Computed values

formula & space group & case & theory & remark & result & observed \\
\hline
YGa$_{2}$N$_{3}$ & P3m1 & - & PET-OMat-S (machine-learned potential) & without LO-TO splitting & highest optical phonon frequency at Γ 670 cm-1 & - \\
ZrSiO$_{4}$ & Imm2 & same cell size and shape as GeSiO$_{4}$ & PBE & - & calculated band-gap energy 4.43 eV & unstrained ZrSiO4 (I41/amd): band gap = 7.1 eV (estimate from synchrotron-excited luminescence spectra) \\
AuCu5Sn4Bi2 & Cm & -2.25% biaxial strain in the (001) plane & LDA & - & electronic DOS in a window of about ±0.4 eV centered on the Fermi energy 0.378 states/eV per atom & - \\
YTlO3 & R32 & - & PBE & without LO-TO splitting & highest optical phonon frequency at Γ 528 cm-1 & - \\
HfTa5C6 & C2/m & - & SevenNet-0 (machine-learned potential) & - & formation energy from the elements -0.72 eV atom⁻¹ & - \\
Rb$_{4}$GaVF$_{12}$ & P-3m1 & uniaxial strain ε = +3% along [0001] & PBEsol & - & static k value 7.3 & - \\
LiAgSb$_{2}$O$_{6}$ & R32 & - & RPBE & doubtful: it includes the strain energy of another functional's geometry & formation energy from the elements -0.93 eV atom⁻¹ & - \\
CoTi & Pm-3m & same cell size and shape as CoFe & EAM (force field) & - & Voigt–Reuss–Hill shear modulus 88.15 GPa; VRH-averaged elastic modulus E 243.9 GPa; elastic stiffness constant C$_{11}$ 382.4 GPa; elastic stiffness constant C$_{12}$ 332.0 GPa; elastic stiffness constant C$_{44}$ 189.4 GPa; Poisson's ratio (Voigt–Reuss–Hill average) 0.384 & unstrained CoTi (Pm-3m): shear modulus = 54 GPa, Young's modulus = 143 GPa, C11 = 203 GPa (rectangular parallelepiped resonance), C12 = 129 GPa (rectangular parallelepiped resonance), C44 = 68 GPa (rectangular parallelepiped resonance) \\
WMoN$_{2}$ & P-6m2 & (0001) biaxial strain, ε = -2.4% & PBEsol & - & (0001) out-of-plane strain 1.795 % & - \\
SnSi$_{3}$Ge$_{4}$ & P-4m2 & - & PBE & doubtful: the gap is so narrow that the bands may be inverted & directional harmonic mean hole mass ⟨1/m$_{h}$*⟩⁻¹ 0.072 m_0 & - \\
ZrTi$_{3}$Si$_{3}$Ge & Pm & (001) biaxial strain, ε = -1.5% & PET-OMat-S (machine-learned potential) & - & cell volume per atom 15.8 Å^3/atom & - \\
In$_{2}$GaAl$_{2}$N$_{5}$ & R3m & - & PET-OMAD-S (machine-learned potential) & - & formation energy from the elements -0.62 eV atom⁻¹ & - \\